DFT results

When WC (P63mc) is calculated with GGA-PBE, the volume is 12.7 Å³/atom. Experimentally, WC (P-6m2) has a volume of 10.32 Å³/atom (diffraction).
We ran PBE+U on VBiLiO₄ (Imma) and found that its volume is 14.1 Å³/atom.
When Mo₂WTaP₄ (Pmm2) is calculated with GGA-PBE, the volume is 14.9 Å³/atom.
When FePtNi (P3m1) (-1% biaxial strain in the (0001) plane) is calculated with EAM (force field), the volume is 12.0 Å³/atom.
We ran GGA-PBEsol on cubic Ca₂Ge and found that its volume is 30.0 Å³/atom. When Ca2Ge (P63mc) is measured, the volume is 31.39 Å³/atom (diffraction).
When Al₄AgNi₂Ru (R3̄m) is calculated with GGA-PBE, the volume is 13.5 Å³/atom.
When TiSiO₄ (F4̄3m) is calculated with GGA-PBE, the volume is 20.9 Å³/atom.
We ran MACE-MPA-0 (machine-learned potential) on NbSnSr₂O₆ (P4/mmm) and found that its volume is 13.9 Å³/atom.
When bcc Nb (at 2 GPa) is calculated with r²SCAN, the volume is 18.1 Å³/atom. Experiment gives Nb (Im-3m) at ambient pressure a volume of 17.98 Å³/atom (diffraction).
We ran GGA-PBEsol on Nb₂Ta₂CN₃ (I4/mmm) (at 5 GPa) and found that its volume is 10.5 Å³/atom.
When Cd₄SeTe₃ (Cm) ((100) plane strained biaxially by +1.2%) is calculated with r²SCAN, the volume is 34.1 Å³/atom.
When AlCuCo (Pm) (at 7.5 GPa) is calculated with SevenNet-l3i5 (machine-learned potential), the volume is 11.6 Å³/atom.
We ran PET-MAD-S 1.6 (machine-learned potential) on β-WB (Cmcm) (at 10 GPa) and found that its volume is 10.0 Å³/atom. Experiment gives WB (I41/amd) at ambient pressure a volume of 10.27 Å³/atom (diffraction).
We ran GGA-PBEsol on MoSiC₂ (P3m1) (at 12 GPa) and found that its volume is 10.9 Å³/atom.
When chalcopyrite MgSiAs₂ is calculated with GGA-PBE, the volume is 24.1 Å³/atom.
When clinoenstatite (MgSiO3) (P21/c) is calculated with rigid-ion Morse (force field), the volume is 10.7 Å³/atom. Experiment gives it a volume of 10.61 Å³/atom (diffraction).